First-principles data

We ran r²SCAN on Zn4Al3 (P63/m) and found that its lattice parameter a is 7.317 Å and its c lattice constant is 4.608 Å.

When orthorhombic PtSi (Pnma) is calculated with GGA-PBEsol, the lattice parameter a is 5.573 Å, the b is 3.609 Å and the c lattice constant is 5.923 Å. In the lab, PtSi (Pnma) shows a = 5.61, b = 3.6, c = 5.95 Å (powder, X-ray diffraction, on the paper's own axes).